Calculated properties

Formula & Space group & Theory & Static dielectric constant & measured \\
\hline
Nb1 O4 Rb3 & Pmn2$_{1}$, orthorhombic & r2SCAN & 5.4 & - \\
NaMnO4 & I41/a & r2SCAN & 8.2 & - \\
orthorhombic BaSi$_{2}$O$_{5}$ & - & r2SCAN & 7.7 & static permittivity 6.7 (polycrystal, 92% dense, Hakki-Coleman resonator) \\
Cl4 Hg1 Li2 & I$\bar{4}$2m, tetragonal & r²SCAN+rVV10 & 6.3 & - \\
Br1 Li4 N1 & R$\bar{3}$m, rhombohedral & r2SCAN & 9.5 & - \\
As1 P1 Ru1 & Pmn2$_{1}$, orthorhombic & r²SCAN+rVV10 & 29.8 & - \\
Hf2 O6 Ra1 Sr1 & Cmcm, orthorhombic & PBEsol & 53.2 & - \\
Ca2WO5 & C2/c & r2SCAN & 31.7 & - \\